Calculated properties

LiGaSe2 (I-42d) / r2SCAN+D3(BJ)-ATM / electron effective mass: 0.28 electron masses
chalcopyrite silver gallium ditelluride, -1.5% uniaxial strain along [110] / DD-RSH-CAM / theoretical band gap: 1.37 eV; vs observed: unstrained AgGaTe2 (I-42d): band gap = 1.32 eV